Simulation summary

| formula | symmetry | theory | atomic volume [Å3/atom] | experiment |
|---|---|---|---|---|
| TeO3 | R-3c | MACE-MPA-0 (machine-learned potential) | 12.2 | volume = 11.35 Å³/atom (diffraction) |
| BaPbTi2O6 | I4mm, no. 107 | SevenNet-l3i5 (machine-learned potential) | 14.4 | - |
| strontium hydride bromide | P4/nmm, no. 129 | r2SCAN | 21.8 | volume = 21.99 Å³/atom (diffraction) |
| Cd3Mg4ZnS5Se3 | Cm, no. 8 | PET-MAD-S 1.6 (machine-learned potential) | 24.5 | - |